PBE predicts that AlSbO3 [P-31m] has a cell volume per atom of 19.4 A^3/atom.
HSE06 predicts that CuAuI4 [P2/c] has a cell volume per atom of 38.4 A^3/atom.
PBE gives B2 CeMg [Pm-3m] a cell volume per atom of 28.7 A^3/atom. In the lab, CeMg (Pm-3m) shows a volume of 29.61 Å³/atom (diffraction).
r2SCAN gives Ac7B2N9 [P3] a cell volume per atom of 18.0 A^3/atom.
r2SCAN gives MnPb8O [P3m1] a cell volume per atom of 27.3 A^3/atom.
r2SCAN gives NbSiSe [P4/nmm] a cell volume per atom of 19.1 A^3/atom.
PBE predicts that K4LiIO6 [C2/m] has a cell volume per atom of 16.3 A^3/atom. In the lab, K4LiIO6 (Pbca) shows a volume of 15.27 Å³/atom (diffraction).
r2SCAN predicts that CuGaGe2N4 [Pc] has a cell volume per atom of 11.2 A^3/atom.
r2SCAN gives Co3O5(OH) [Pmn2_1] a cell volume per atom of 7.8 A^3/atom.
r2SCAN predicts that KAsS2 [Cc] has a cell volume per atom of 29.5 A^3/atom.
r2SCAN+rVV10 gives Ba2CuO2Br [R-3m] a cell volume per atom of 25.7 A^3/atom. As measured, it has a volume of 25.94 Å³/atom (diffraction).
HSE06 gives ThCN [C2/m] a cell volume per atom of 16.8 A^3/atom.
r2SCAN+rVV10 predicts that Ba2PCl [R-3m] has a cell volume per atom of 34.8 A^3/atom. In experiments on it, the volume is 35.15 Å³/atom (diffraction).
HSEsol gives Rb3Au7 [Cmmm] a cell volume per atom of 27.1 A^3/atom. In experiments on it, the volume is 26.86 Å³/atom (diffraction).
r2SCAN predicts that YbReB4 [Cmmm] has a cell volume per atom of 10.1 A^3/atom.
r2SCAN+D3 gives SbAs3Te6 [Pm] a cell volume per atom of 29.8 A^3/atom.
r2SCAN predicts that KCuZnF6 [F-43m] has a cell volume per atom of 13.2 A^3/atom.
r2SCAN predicts that YCo2B2 [Fddd] has a cell volume per atom of 11.9 A^3/atom. When YCo2B2 (I4/mmm) is measured, the volume is 11.84 Å³/atom (diffraction).
r2SCAN+U predicts that NaMnF5 [P2_1] has a cell volume per atom of 13.0 A^3/atom.
r2SCAN+rVV10 gives YbCl2 [P63mc] a cell volume per atom of 26.8 A^3/atom. Experiment gives YbCl2 (Pbca) a volume of 25.61 Å³/atom (diffraction).
r2SCAN gives ScCoH4 [Cmcm] a cell volume per atom of 7.2 A^3/atom.
r2SCAN predicts that SrSnXe2F6 [Fm-3m] has a cell volume per atom of 19.4 A^3/atom.
PBE gives NaFe2Cl7 [P2_1] a cell volume per atom of 36.0 A^3/atom.
PBE gives MgRu2Ga [Fm-3m] a cell volume per atom of 14.4 A^3/atom.
PBE predicts that TaMo2Ge3Si3 [P4/nmm] has a cell volume per atom of 14.8 A^3/atom.
PBE predicts that HfGeS [P4/nmm] has a cell volume per atom of 17.6 A^3/atom. In experiments on it, the volume is 17.25 Å³/atom (diffraction).
r2SCAN predicts that sodium borofluoride [I-4] has a cell volume per atom of 12.2 A^3/atom. Measurements on NaBF4 (Cmcm) find a volume of 12.11 Å³/atom (diffraction).
r2SCAN predicts that MnCoSb2 [P-3m1] has a cell volume per atom of 19.0 A^3/atom.
r2SCAN+U predicts that VF3 [I4/mcm] has a cell volume per atom of 13.8 A^3/atom. Experimentally, VF3 (R-3c) has a volume of 12.95 Å³/atom (diffraction).
PBE predicts that TiVN2 [R-3m] (no spin) has a cell volume per atom of 9.1 A^3/atom.
PBE gives dilithium cuprate [Immm] a cell volume per atom of 10.1 A^3/atom. Experiment gives it a volume of 9.80 Å³/atom (diffraction).
r2SCAN+rVV10 predicts that Cs3PtO4 [I4/mmm] has a cell volume per atom of 22.3 A^3/atom.